Simulation summary

With HSE06@PBE, we obtain for BaCaHf₂O₆ (P4/mmm) a calculated Eg^dir of 5.757 eV.

With PBEsol, we obtain for Cs2LiCoF6 (R-3m) (+2% biaxial strain in the (0001) plane) a lattice strain Δd/d0 of the (0001) planes of -0.962 %.

With GFN1-xTB (tight binding), we obtain for NbMo3S7Se (P3m1) (remark: doubtful: it relaxed to a cell whose proportions differ from the given one's by over 8%) a calculated band gap Eg of 0.00 eV.

Calculations on Al2CS (R3m) with PBEsol yield a hole effective mass mh* harmonically averaged over directions of 0.482 m_e.

Calculations on bcc Fe (Im3̄m) with PBEsol yield a DOS within ~0.2 eV of EF of 0.941 states/eV per atom, a mean carrier speed at the Fermi energy of 4.130 10⁵ m/s, a spin polarization near EF of 45.97 %, a Hill shear modulus of 105.5 GPa, a Young's modulus (Voigt–Reuss–Hill average) of 272.9 GPa and a C11 of 320.0 GPa. As measured, Fe (Im-3m) has a shear modulus of 80 GPa (99.9+% purity), a Young's modulus of 205 GPa (polycrystal, mean of compiled measurements) and a C11 of 226 GPa (α, 298 K).

Calculations on Pd₃Pt₂NiSi₃ (Pm) with LDA (remark: doubtful: it includes the strain energy of another functional's geometry) yield a formation energy per atom of -0.72 eV atom⁻¹.

Calculations on HAsS₃ (R3̄) with PBE+D3 yield a volume per atom of 16.9 A^3/atom.

Calculations on LaTa3O9 (C2/m) (+1.6% uniaxial strain along [001], other dimensions held) with PBEsol (remark: doubtful) yield an electron effective mass m* of 0.46 m_e.

With MACE-MPA-0 (machine-learned potential), we obtain for CSi₁₁ (P3m1) a volume per atom of 18.9 A^3/atom.

With LDA, we obtain for In₃CuSn (Cm) (remark: doubtful: it includes the strain energy of another functional's geometry) a formation energy per atom of 0.12 eV atom⁻¹.

With WC, we obtain for KBa2Ta3O9 (P-3m1) a volume per atom of 13.3 A^3/atom.

With PBE, we obtain for δ3-MoN ((0001) biaxial strain, ε∥ = +2%, ε⊥ = 0) (remark: doubtful: the average over energy may be far from the value at the Fermi level itself, and can even change the other way) a DOS within ~0.4 eV of EF of 0.404 states/eV per atom.

Calculations on Si₃N₄ (Fd3̄m) (at the lattice parameters of Ge₃N₄) with PBE yield a hole effective mass mh* harmonically averaged over directions of 0.783 m_e.

Calculations on defect chalcopyrite CdGa₂Te₄ with MACE-MPA-0 (machine-learned potential) yield a bulk modulus of 27 GPa.

With RPBE, we obtain for PbSi₅Ge₆ (P3m1) (uniaxial [0001] strain of -1%) a volume per atom of 24.6 A^3/atom.

With optB86b-vdW, we obtain for Cd₂AsCl (P3m1) ((0001) biaxial strain, ε = -1%) a volume per atom of 29.3 A^3/atom.

With MACE-MPA-0 (machine-learned potential), we obtain for NiSi (F4̄3m) (12 GPa) (remark: without LO-TO splitting) a highest phonon wavenumber at q = 0 (without LO–TO splitting) of 395 cm-1. Experiment gives NiSi (Pnma) a highest zone-centre phonon of 398 cm⁻¹ (film, Raman scattering at room temperature).

Calculations on beta-Cu2HgI4 (I-42m) (-1.2% biaxial strain in the (100) plane) with r2SCAN yield a volume per atom of 33.0 A^3/atom. When unstrained Cu2HgI4 (I-42m) is measured, the volume is 32.45 Å³/atom (diffraction).

Calculations on Hf₄AlGa (I422) with PBE yield a DOS within ~0.4 eV of EF of 0.967 states/eV per atom.

Calculations on AgIn₃ (Immm) with r2SCAN+rVV10 (remark: doubtful) yield a mean carrier speed at the Fermi energy of 11.51 10⁵ m/s.

With LAK, we obtain for Ta5Pt3Si8 (Pm) (remark: doubtful: it includes the strain energy of another functional's geometry) a formation energy per atom of -0.32 eV atom⁻¹.

With HSEsol, we obtain for SiGe (Cm) a calculated band gap Eg of 0.43 eV. In experiments on Si0.5Ge0.5 (alloy, amorphous), the optical gap is 1.43 eV (film, hydrogenated a-Si,Ge:H, about 50 at.% Ge, magnetron sputtered, Tauc plot).

With r2SCAN, we obtain for Pb₂CuTeO₆ (I4/m) ((001) biaxial strain, ε = +2%) a lattice parameter along the a axis of 5.518 angstrom, a c-axis length of 8.591 angstrom, a ρ of 8.907 g cm⁻³, an avg. NN distance rNN of 2.094 angstrom, a distance from oxygen to the closest atom in its first coordination shell of 1.920 angstrom and a distance from oxygen to the furthest atom in its first coordination sphere of 2.011 angstrom.

Calculations on SnSi₃Ge₄ (Cm) ((100) biaxial strain, ε = +1.5%) with GFN1-xTB (tight binding) yield a calculated band gap Eg of 0.00 eV.

With PW91, we obtain for ZnO (F-43m) a volume per atom of 12.2 A^3/atom. Measurements on ZnO (P63mc) find a volume of 11.90 Å³/atom (293 K, diffraction).

Calculations on Al₄TeSeS₂ (P3m1) with PBE+D3(BJ) (remark: doubtful) yield an average ε∞ of 6.962.

With PBEsol, we obtain for ScInN₂ (Pmm2) ((001) biaxial strain, ε = +1.5%) (remark: doubtful) a hole effective mass mh* harmonically averaged over directions of 0.580 m_e.

Calculations on SiVN₂F₂ (Pm) with PBEsol (remark: doubtful) yield a formation energy per atom of -1.74 eV atom⁻¹.

Calculations on CoFe (R3̄m) (uniaxial [0001] strain of +0.75%) with PBEsol yield a volume per atom of 10.8 A^3/atom. In experiments on unstrained CoFe (Pm-3m), the volume is 11.66 Å³/atom (diffraction).

Calculations on LaNbC₂ (R3̄m) with PET-OMat-S (machine-learned potential) yield a Hill shear modulus of 104.8 GPa, a Young's modulus (Voigt–Reuss–Hill average) of 260.9 GPa, a C11 of 280.1 GPa, a C12 of 86.10 GPa, a C13 of 114.3 GPa and a C33 of 355.9 GPa.

Calculations on antifluorite Li₂S with r2SCAN+D3(BJ) yield a C44 of 37.54 GPa, an isotropic Poisson ratio (VRH) of 0.175, a vL (polycrystal) of 7.388 km s⁻¹, a polycrystalline transverse sound velocity of 4.636 km s⁻¹ and a ΘD (elastic) of 614.8 K.

Calculations on TaGeSi (I4mm) (uniaxial [110] strain of -2%) with PBE yield a volume per atom of 15.4 A^3/atom.